First-principles data

Q: What does r²SCAN+rVV10 give for MnZrSe$_3$ in Fddd?
A: The mass density is 5.41 g cm⁻³, the energy above the lowest-energy combination of other phases is 47 meV per atom and the crystal binding energy relative to isolated atoms is 4.78 eV per atom.

Q: What does r²SCAN+rVV10 give for InAs?
A: The ΔE (rock salt − this phase) is 196 meV per atom.

Q: What does r2SCAN give for Ba$_5$CAs$_2$ in P1?
A: The largest site-resolved magnetic moment is 0.11 μB, the μ_0M_s is 0.00 T and the Fermi-level spin polarization magnitude is 0.00 %.

Task: estimate the r2SCAN result for Sr$_3$YFeN$_4$ in P2$_1$.
Answer: E$_{form}$ -1.01 eV per atom

When CoTe2 (Pnnm) is measured, the volume is 21.60 Å³/atom (diffraction).
Q: What does r²SCAN+rVV10 give for 1T-CoTe$_2$?
A: The volume per atom is 22.5 A^3/atom.

Q: What does r2SCAN give for the (1 0 1) surface of ordered Cs$_2$SbI$_{1.5}$Cl$_{4.5}$ in P4mm (another cut)?
A: The surface energy per unit area is 0.14 J/m^2.

Q: What does r²SCAN+rVV10 give for Co$_3$TiS$_5$ in I$\bar{4}$?
A: The E$_{form}$ is -0.78 eV per atom.

Task: estimate the r2SCAN result for BaMnSbSe4 in P21/c.
Answer: mass density 4.81 g cm⁻³, energy above the lowest-energy combination of other phases 92 meV per atom and crystal binding energy relative to isolated atoms 3.57 eV per atom

Q: What does r²SCAN+rVV10 give for Ba$_2$Sr$_2$BiSbTe in I2$_1$2$_1$2$_1$?
A: The shear modulus μ is 20 GPa and the modulus of elasticity in tension is 50 GPa.

Q: What does r²SCAN+U give for Ba$_3$Ni$_2$O$_5$ in Pmma?
A: The mass density is 5.92 g cm⁻³ and the energy above the lowest-energy combination of other phases is 54 meV per atom.

Q: What does DD-r²SCANH with spin-orbit coupling give for Y$_2$O$_3$ in P6$_3$/mmc?
A: The E$_g$^dir − E$_g$ (DD-r2SCANH) is 0.00 eV.

Q: What does diffusion Monte Carlo on cohesion (with LDA's fixed nodes, against r²SCAN) give for Cs4(CN)I3 in Cm?
A: The ΔE$_{coh}$ (DMC − DFT) is 0.14 eV per atom.

Q: What does r²SCAN+U+rVV10 give for InVI$_3$ in R3c?
A: The calculated smallest valence-to-conduction band separation at the same k-point is 2.37 eV.

Q: What does r²SCAN+rVV10 give for MgMoF$_8$ in P2$_1$?
A: The net magnetic moment μ is 0.00 Bohr magnetons per atom.

Task: estimate the r2SCAN result for Pt$_9$Si in P4/nmm.
Answer: volume per atom 15.6 A^3/atom

Q: What does derived from AFQMC on cohesion (with the RPA's size correction) give for Bi$_2$SnO$_6$ in P312?
A: The electron correlation contribution to the cohesive energy is 2.54 eV per atom.

Experimentally, Bi2GeTe4 (R-3m) has a density of 7.54 g/cm³ (hexagonal, experimental density).
Task: estimate the r²SCAN+D4 result for Bi2GeTe4 in R-3m.
Answer: mass density 7.24 g cm⁻³ and energy above the lowest-energy combination of other phases 27 meV per atom

Q: What does r²SCAN+U give for Sr$_2$LaMnGeF$_5$ in P6$_3$mc?
A: The shear modulus μ is 35 GPa and the modulus of elasticity in tension is 90 GPa.

Q: What does r2SCAN give for Na$_2$TcPb in P4/mmm (remark: the magnetic order is undecided)?
A: The largest site-resolved magnetic moment is 0.12 μB, the μ_0M_s is 0.00 T, the Fermi-level spin polarization magnitude is 0.00 % and the magnetic energy difference ΔE = E$_{other}$ − E$_{FM}$ (lowest-energy other order) is 0.0 meV per magnetic atom.

Q: What does r2SCAN give for Ba$_3$Sn$_3$Bi$_4$ in P2$_1$/m?
A: The mass density is 6.88 g cm⁻³, the energy above the lowest-energy combination of other phases is 43 meV per atom, the crystal binding energy relative to isolated atoms is 3.15 eV per atom and the D(E$_F$) is 0.23 per eV per atom.

Task: estimate the r2SCAN result for CoSc2VN4 in C2/m.
Answer: net magnetic moment μ 0.00 Bohr magnetons per atom

Task: estimate the r2SCAN result for the (2 0 1) surface of Pt$_2$Al$_3$Si in P4/nmm.
Answer: surface energy per unit area 1.41 J/m^2

Q: What does r2SCAN give for Co2TiIn in Fm-3m?
A: The volume per atom is 14.0 A^3/atom.

Task: estimate the r2SCAN result for Tb$_9$Er$_9$CrFe$_2$Te$_6$ in P$\bar{6}$2m (remark: 4f moments left out).
Answer: net magnetic moment μ 0.13 Bohr magnetons per atom